B1WC gives GaAl5Sb6 (P-4m2) a calculated band gap of 1.6 eV. r2SCAN+D3(BJ) gives the hafnium telluride Hf3Te2 (I4/mmm, tetragonal) (ε_biax = -0.75% in the (001) plane) a lowest optical phonon at the zone centre (negative if imaginary) of 60.96 cm⁻¹. PBEsol+D3(BJ) predicts that BaB2SnO6 (R-3, rhombohedral) (ε_biax = -1% in the (0001) plane) has a calculated band gap of 3.9 eV. r2SCAN+D3(BJ) gives the copper tin bromide Cu2SnBr6 (R-3, rhombohedral) a formation energy of -0.7 eV/atom. r2SCAN predicts that ZnSbInS4 (Imma, orthorhombic) has a calculated band gap of 0.5 eV. HISS gives RbCO3 (R-3c, rhombohedral) a volume of 20 Å³/atom. Experimentally, RbCO3 (P21/c) has a volume of 15.37 Å³/atom (diffraction). r2SCAN+rVV10 gives the Mn-Ni-Ga compound MnNi3Ga2 (P-3m1, trigonal) a density of states within about 0.2 eV of the Fermi level of 0.587 states/eV per atom, a spin polarisation near the Fermi level of -29.74 % and a largest spin moment on one atom of 3.772 μB. PBEsol predicts that Sr6SeSTe4 (C2/m, monoclinic) has a formation energy of -1.9 eV/atom. HSE06+D3 predicts that O1-NiO2 (P-3m1) (+2.4% shear strain between [1-100] and [0001]) has a calculated band gap of 2.6 eV. LDA predicts that SrSiTeO6 (P-6c2, hexagonal) (remark: doubtful: it includes the strain energy of another functional's geometry) has a formation energy of -2.5 eV/atom. LDA gives the Ba-Au compound BaAu (R-3m, rhombohedral) a formation energy of -0.6 eV/atom. vdW-DF3-opt2 predicts that the rubidium zinc gallium bromide RbZnGaBr6 (P312, trigonal) has an electron effective mass of 0.54 m_e. PET-OMat-S (machine-learned potential) predicts that AuCu (Pm-3m) has a volume of 15 Å³/atom. Experimentally, AuCu (P4/mmm) has a volume of 14.39 Å³/atom (diffraction). r2SCAN gives the calcium vanadium oxide Ca5VO6 (C2/m, monoclinic) (ε_[010] = +1%, uniaxial) (remark: not the ground state) a volume of 13 Å³/atom. MS2 predicts that Pt (Cmcm, orthorhombic) has a density of states within about 0.2 eV of the Fermi level of 1.538 states/eV per atom and a mean Fermi velocity of 4.447 10⁵ m/s. r2SCAN predicts that the La-Ni-Ag compound LaNi3Ag2 (Cmmm, orthorhombic) (lattice parameters set to LaNi3Cu2 values) has a density of states within about 0.2 eV of the Fermi level of 0.498 states/eV per atom, a Drude plasma energy (mean over directions) of 3.912 eV and a resistivity times mean free path, ρλ (mean over directions) of 14.46 10⁻¹⁶ Ω m². HISS gives Y2HfN3 (I4/mmm) a volume of 13 Å³/atom. PBEsol gives InGaNAs (Pmc2_1, orthorhombic) a shear modulus (Hill average) of 41.48 GPa, a Young's modulus (Hill average) of 108.7 GPa, a Poisson's ratio (Hill average) of 0.311, a Vickers hardness (empirical estimate) of 6.263 GPa, a longitudinal speed of sound in a polycrystal of 4.967 km/s and a transverse speed of sound in a polycrystal of 2.603 km/s. MACE-MPA-0 (machine-learned potential) predicts that the barium iridium zinc nitride Ba2IrZnN (P4/mmm, tetragonal) (+2% strain along the [110] axis, no transverse cell relaxation) (remark: without LO-TO splitting) has a highest zone-center phonon of 452 cm-1. r2SCAN predicts that the Pt-Au-Zn compound Pt2AuZn (Pmm2, orthorhombic) (lattice parameters set to Pt2CuZn values) has a mean distance to the nearest neighbour of 2.621 Å and a mean distance from the Au site to its 12 nearest neighbours of 2.715 Å. HSE06 predicts that Ca2HfZrSbP3 (Pm, monoclinic) (ε_biax = -0.5% in the (001) plane) has a density of states within about 0.2 eV of the Fermi level of 0.107 states/eV per atom, an energy relative to the unstrained cell of 0.506 meV/atom and a mean in-plane stress, positive in tension of -0.723 GPa. PBEsol predicts that AlB4N5 (I-4m2) (+1% uniaxial strain along [110]) has a lowest optical phonon at the zone centre (negative if imaginary) of 243.2 cm⁻¹, a mean lattice thermal conductivity at 300 K of 239.3 W/(m K), a lattice thermal conductivity across the c axis at 300 K of 294.9 W/(m K) and a mean lattice thermal conductivity at 300 K with a single isotope of each element of 277.4 W/(m K). HSE06 predicts that the Au-Ag-Zn compound Au2AgZn (Fm-3m, cubic) (pressure: 16 GPa) has a calculated band gap of 0.0 eV. HISS gives Pb5Se4Te (C2/m) (+0.75% uniaxial strain along [001]) a calculated band gap of 0.9 eV. r2SCAN+D3(BJ) gives WMoS3Se (P3m1, trigonal) (pressure: 1 GPa) a lattice constant a of 3.192 Å, a lattice constant c of 12.34 Å, a density of 6.936 g/cm³, a mean distance to the nearest neighbour of 2.422 Å, a shortest distance from W to its first shell of neighbours of 2.401 Å and a longest distance from W to its first shell of neighbours of 2.516 Å. PBEsol gives the sodium lithium magnesium telluride NaLiMgTe2 (P3m1, trigonal) a calculated smallest direct gap of 1.870 eV. HSE06 gives the rubidium cesium zinc phosphide RbCsZn2P2 (P-3m1, trigonal) a volume of 28 Å³/atom. HSE06 predicts that the tantalum molybdenum boride TaMoB2 (C2, monoclinic) has a volume of 11 Å³/atom. PBEsol predicts that Li2AgBiBr6 (R3) (remark: without LO-TO splitting) has a highest zone-center phonon of 236 cm-1. PET-OMAD-S (machine-learned potential) gives the rubidium aluminum hydride Rb2AlH5 (P4/mmm, tetragonal) (lattice parameters set to Cs2AlH5 values) a lowest optical phonon at the zone centre (negative if imaginary) of 55.04 cm⁻¹. WC gives Ag2TeI4 (I4/m, tetragonal) a calculated smallest direct gap of 1.478 eV. rVV10 gives the zirconium niobium rhenium sulfide ZrNb2ReS8 (P3m1, trigonal) (remark: without LO-TO splitting) a highest zone-center phonon of 380 cm-1.